Calculated properties

When LiCuZnSnS$_{2}$Se$_{2}$ (space group #1) is calculated with optB88-vdW, the volume per atom is 23 A^3/atom.
When Ir$_{2}$GaAl (space group #123) is calculated with SG4, the volume per atom is 14 A^3/atom.
We ran LDA on SrN6 (space group Fddd) and found that its volume per atom is 14 A^3/atom.
We ran GGA-PBEsol on cubic double perovskite Cs$_{2}$InBiCl$_{6}$ and found that its volume per atom is 35 A^3/atom.
We ran PET-OMat-S (machine-learned potential) on Ca$_{4}$Ir$_{2}$Pt$_{2}$C$_{3}$N (space group #69) and found that its volume per atom is 18 A^3/atom.
We ran r²SCAN on Rb$_{2}$Cu$_{2}$HfS$_{4}$ (space group #21) ([001] axis strained uniaxially by +3%) and found that its volume per atom is 25 A^3/atom.
We ran GGA-PBEsol on In7As2Sb5 (space group R3m) and found that its volume per atom is 33 A^3/atom.
When Ba$_{2}$CuNiO$_{4}$ (space group #12) ((001) in-plane biaxial strain of -3%) is calculated with HSE, the volume per atom is 15 A^3/atom.
We ran r2SCAN+rVV10 on LaZnSi (space group #187) ((0001) in-plane biaxial strain of +2%) and found that its volume per atom is 23 A^3/atom.
When ZrSn$_{3}$S$_{6}$Te$_{2}$ (space group #156) is calculated with LDA, the volume per atom is 24 A^3/atom.
We ran MACE-MPA-0 (machine-learned potential) on Ge2SiC (space group R3m) and found that its volume per atom is 16 A^3/atom.
When In$_{6}$N$_{4}$PAs (space group #156) is calculated with PET-OMAD-S (machine-learned potential), the volume per atom is 19 A^3/atom.
We ran PET-MAD-S 1.6 (machine-learned potential) on In2GaAsBi2 (space group I-4m2) and found that its volume per atom is 33 A^3/atom.
When Cu2CdPbS2Se2 (space group Fmm2) is calculated with HSE, the volume per atom is 24 A^3/atom.
When Sc$_{2}$InAlN$_{4}$ (space group #10) is calculated with GGA-PBEsol, the volume per atom is 11 A^3/atom.
We ran PBEsol+U on AgZnNO$_{4}$ (space group #82) and found that its volume per atom is 12 A^3/atom.
When LiSr$_{2}$NTe (space group #123) is calculated with r²SCAN, the volume per atom is 24 A^3/atom.
We ran GGA-PBEsol on GeSn (space group #187) and found that its volume per atom is 28 A^3/atom.
When TiMo2 (space group Cmmm) is calculated with r2SCAN+SOC, the volume per atom is 16 A^3/atom.
As measured, unstrained SiO2 (P42/mnm) has a volume of 7.77 Å³/atom (diffraction). We ran BKS (force field) on rutile-type SiO$_{2}$ ([100] axis strained uniaxially by -2%) and found that its volume per atom is 8 A^3/atom.
When Au$_{5}$Li (space group #123) is calculated with SOGGA, the volume per atom is 16 A^3/atom.
When InGaAl2N3As (space group Pm) is calculated with HSE, the volume per atom is 14 A^3/atom.
We ran GGA-PBEsol on Mg$_{2}$HgZn$_{2}$S$_{5}$ (space group #160) and found that its volume per atom is 22 A^3/atom.
When MoNiAs (space group P-62m) is calculated with MACE-MPA-0 (machine-learned potential), the volume per atom is 13 A^3/atom.
When Al$_{5}$Sb$_{3}$As$_{2}$ (space group #8) is calculated with r²SCAN, the volume per atom is 27 A^3/atom.
We ran r²SCAN on BaSrScTaO6 (space group Cm) and found that its volume per atom is 14 A^3/atom.
We ran GFN1-xTB (tight binding) on spinel ZnGa2O4 (space group Fd-3m) (+1.5% uniaxial strain along [110]) and found that its volume per atom is 12 A^3/atom.
When Cd$_{3}$InGa$_{2}$Sb$_{3}$S$_{3}$ (space group #8) is calculated with HISS+SOC, the volume per atom is 28 A^3/atom.
We ran r²SCAN on Pt4Pd5Au3 (space group Cm) and found that its volume per atom is 16 A^3/atom.
When Sr$_{2}$GeO$_{4}$ (space group #11) (2 GPa) is calculated with vdW-DF3-opt1, the volume per atom is 15 A^3/atom.
We ran r²SCAN on InGa$_{5}$ScN$_{7}$ (space group #160) and found that its volume per atom is 12 A^3/atom.
When Ca4BiTe2Br (space group I4/mmm) (at 2 GPa) is calculated with r2SCAN+D3(BJ)-ATM+SOC, the volume per atom is 30 A^3/atom.